Computed values

trigonal Mn$_{2}$PBr (P3m1); PBEsol; average Fermi velocity 1.810 10⁵ m/s; largest local spin magnetic moment μ$_{spin}$ 3.415 μB
Zn3S2Te (I-4m2); PBE; V/N 23.0 A^3/atom
HfTiO4 (C2/m), +3% uniaxial strain along [010]; PBEsol (remark: doubtful); m$_{h}$* (harmonic average over directions) 1.838 mₑ; strain energy per atom 8.647 meV/atom
InGaAl2Sb4 (Pmm2), at 2 GPa; PBE; m$_{h}$* (harmonic average over directions) 0.091 mₑ
tetragonal TaVO$_{5}$ (I4mm); HSE06; computed lowest direct band-gap energy E$_{dir}$ 1.375 eV
In3P2As (P3m1), -1.5% biaxial strain in the (0001) plane; PBEsol; V/N 25.8 A^3/atom
hexagonal MoWS$_{4}$ (P-6m2), (0001) plane strained biaxially by -1%; PBE+D3(BJ); lowest Γ-point phonon frequency excluding acoustic modes (imaginary reported as negative) 34.57 1/cm
Ga2Al2Sb3As (C2); PBE+D3; m$_{h}$* (harmonic average over directions) 0.068 mₑ
tetragonal Fe$_{2}$Pt$_{3}$Ni$_{3}$ (P-4m2), (001) plane strained biaxially by -1%; PBE; magnetization M 1.19 μ_B/atom
simple cubic Sn; PBEsol+SOC; average DOS within approximately ±0.4 eV of the Fermi level 0.543 states/eV per atom
rhombohedral NiAl$_{3}$ (R-3m); PBEsol; length of lattice vector a 2.816 angstrom; length of lattice vector c 24.81 angstrom; ρ 4.082 g/cc; ⟨d$_{NN}$⟩ 2.536 angstrom; smallest first-neighbour distance of aluminum 2.443 angstrom; longest Al–X distance (X = first-shell neighbor) 2.827 angstrom [observed: NiAl3 (Pnma): density = 4 g/cm³]
Cu6PtGa (P4/mmm), -2% biaxial strain in the (110) plane; PBE; average DOS within approximately ±0.2 eV of the Fermi level 0.356 states/eV per atom; strain energy per atom 7.259 meV/atom; average in-plane stress (tensile positive) -4.327 GPa
orthorhombic TiRu$_{3}$Al$_{6}$ (Amm2), (010) plane strained biaxially by +2%; r2SCAN; longest Ti–X distance (X = first-shell neighbor) 3.194 angstrom; perpendicular strain ε$_{⊥}$ along the (010) normal -1.287 %
cubic NbW (Pm-3m); TPSS; average DOS within approximately ±0.2 eV of the Fermi level 0.621 states/eV per atom
monoclinic InGaAlP$_{3}$ (Cm), under 2 GPa; GW (G₀W₀@PBE); computed lowest direct band-gap energy E$_{dir}$ 2.345 eV
Cu2SeTe (P-6m2), -0.8% uniaxial strain along [0001]; r2SCAN; computed band gap E$_{g}$ 0.00 eV
orthorhombic HfZr$_{2}$TiO$_{8}$ (C222), under +3% shear between [010] and [100]; PET-OMat-S (machine-learned potential); strain energy per atom 1.183 meV/atom; shearing stress 0.868 GPa
tetragonal CdAlInTe$_{4}$ (I-4); LDA; m$_{e}$* 0.12 mₑ
orthorhombic Al$_{3}$P$_{2}$As (Imm2), +2% axial strain along [001] at fixed cross-section; HSE06@PBE; computed lowest direct band-gap energy E$_{dir}$ 2.304 eV
Pb2TiZrO6 (P4/mmm); WC; formation energy per atom -2.53 eV per atom
rock-salt SnS (Fm-3m); r2SCAN; Voigt–Reuss–Hill shear modulus 33.44 GPa; Young's modulus E in the Hill approximation 84.46 GPa; elastic stiffness c11 145.2 GPa; elastic stiffness c12 16.50 GPa; elastic stiffness c44 20.89 GPa; polycrystalline Poisson's ratio ν (Hill average) 0.263 [observed: SnS (Pnma): shear modulus = 23.11 GPa (polycrystal, 97% dense, ultrasonic speeds), Young's modulus = 39.6 GPa (ultrasonic pulse echo), Poisson's ratio = 0.251 (polycrystal, 97% dense, ultrasonic longitudinal and transverse speeds)]
InGaN2 (P3m1), +4.5% biaxial strain in the (0001) plane; PBEsol+D3; computed lowest direct band-gap energy E$_{dir}$ 0.264 eV [observed: In0.5Ga0.5N (alloy, wurtzite, P63mc): band gap = 1.75 eV (film, 295 K, optical absorption)]
rhombohedral In$_{2}$S$_{3}$ (R-3m), (0001) plane strained biaxially by -1.5%; r2SCAN+rVV10 (remark: without LO-TO splitting); maximum zone-center phonon frequency (no LO-TO splitting) 307 1/cm [observed: unstrained In2S3 (tetragonal defect spinel, I41/amd): highest zone-centre phonon = 367 cm⁻¹ (Raman scattering)]
BaTe (Fm-3m), on the lattice of BaSe; r2SCAN; ⟨d$_{NN}$⟩ 3.323 angstrom; Te-site bond length averaged over the 6 nearest neighbours 3.323 angstrom